First-principles data

At the MACE-MPA-0 (machine-learned potential) level, SrCaVO3 (P2/m) (1 + 1 superlattice) (remark: not the ground state) shows a modulus of rigidity (Hill average) of 77.20 GPa, an E_Hill of 190.4 GPa, a polycrystalline Poisson's ratio ν (Hill average) of 0.233, a v_L (polycrystal) of 6.987 km s⁻¹, an isotropic aggregate V_S of 4.121 km s⁻¹ and an elastic-constant Debye temperature T_D of 566.8 K. According to hybrid DFT (HSE06), BaPbZn2Sb2F2 (P4mm) (1 + 1 superlattice) has a calculated band-gap energy of 0.66 eV. At the LDA (VWN) level, K2ScInO4 (P-3m1) (1 + 1 superlattice) shows a conduction-band effective mass of 0.44 m_0. At the MS-B86bl level, Mg2Sn2SbPAs2 (P1) (1 + 1 superlattice) (remark: doubtful: it includes the strain energy of another functional's geometry) shows an enthalpy of formation of -0.27 eV atom⁻¹. At the hybrid DFT (HSE06) level, W3Au (Pm-3n) shows an enthalpy of formation of 0.43 eV atom⁻¹. According to DFT (r2SCAN), ZrNi2Ge2 (I4/mmm) has a cell volume per atom of 14.6 Å³/atom. At the DFT (r2SCAN) level, VPt (P4/mmm) shows a unit cell dimension a of 2.687 angstrom, a c lattice constant of 3.889 angstrom, a crystallographic density D_x of 14.55 g/cc, a mean NN distance of 2.687 angstrom and a mean separation ⟨d⟩ between platinum and its 12 closest neighbors of 2.708 angstrom. As measured, it has a = 2.694, c = 3.88 Å (diffraction). At the DFT (r2SCAN) level, BaPdRuGe2 (I-4m2) shows an enthalpy of formation of -0.64 eV atom⁻¹. At the GLLB-SC level, Ba2SrMgS4 (P2/m) shows a conduction-band effective mass of 0.48 m_0. At the DFT (PBEsol) level, KSbSTe (P2_1/m) shows a conduction-band effective mass of 0.18 m_0. At the DFT (r2SCAN) level, K2TaNbO6 (R3m) (1 + 1 superlattice) (remark: doubtful) shows a directional harmonic mean hole mass ⟨1/m_h*⟩⁻¹ of 1.484 m_0. According to DFT (PBEsol), CrFeIr2 (P2/m) (2 + 2 superlattice) (remark: doubtful) has a magnetic moment per atom of 0.24 Bohr magnetons per atom.